Computed values

| formula | space group | case | functional | remark | calculated energy band gap [eV] | experiment |
|---|---|---|---|---|---|---|
| F$_4$Li$_2$Zn | No. 12 | - | HSE06 | - | 7.62 | - |
| Cl$_4$Hg$_5$ | No. 12 | - | HSE06 | - | 2.39 | - |
| NaIOF2 | Cmc21 | - | DD-r2SCANH with spin-orbit coupling | - | 5.70 | - |
| As$_2$AuI$_8$Li | No. 2 | - | HSE06 | - | 2.29 | - |
| Cs$_2$O$_{11}$Pb$_2$Si$_4$ | No. 2 | - | r2SCAN | - | 4.08 | - |
| K$_2$O$_6$TeTi | No. 225 | - | G0W0 with spin-orbit coupling | - | 3.45 | - |
| I$_2$O$_6$Zn | No. 4 | - | G0W0 with spin-orbit coupling | - | 5.40 | optical gap = 3.9 eV (at room temperature, by optical absorption) |
| Pm3AgSnS7 | P63 | - | HSE06 | 4f levels left out | 2.89 | - |
| Na$_2$O$_3$Pd | No. 12 | - | evGW0 | - | 3.02 | - |
| Li2BaSrF6 | Fm-3m | - | r2SCAN | - | 7.70 | - |
| Cs$_2$O$_3$Sn | No. 63 | - | HSE06 | - | 4.18 | - |
| NaO$_6$SiTc | No. 216 | - | HSE06 | - | 1.17 | - |
| AgHg$_2$ITe$_2$ | No. 44 | - | HSE06+D3 | - | 0.66 | - |
| Na2GaAlSi2 | P-6m2 | - | HSE06 | - | 0.73 | - |
| Ag$_2$BGaSe$_4$ | No. 82 | - | HSE06 with spin-orbit coupling | - | 1.93 | - |
| MoGa3Ge | R-3m | - | r2SCAN | - | 0.00 | - |
| C$_2$N$_7$Na$_5$ | No. 139 | - | HSE06 | - | 4.07 | - |
| Si2B3O4N3 | Cm | start: r²SCAN | GW (G₀W₀@r2SCAN) | - | 6.65 | - |
| K2CuBAs2 | C2/m | - | HSE06 | - | 1.42 | - |
| Hg$_2$O$_{12}$S$_3$Zn$_2$ | No. 15 | no spin | r2SCAN+rVV10 | - | 3.31 | - |
| PbPdF6 | R-3m | - | HSE06 | - | 3.19 | - |
| Ag$_4$BrCuI$_4$ | No. 79 | - | DD-r2SCANH with spin-orbit coupling | - | 1.89 | - |
| Br$_2$Pt | No. 148 | - | r2SCAN+rVV10 | - | 1.30 | - |
| AlS$_2$Tl | No. 140 | - | r2SCAN+rVV10 | - | 0.99 | - |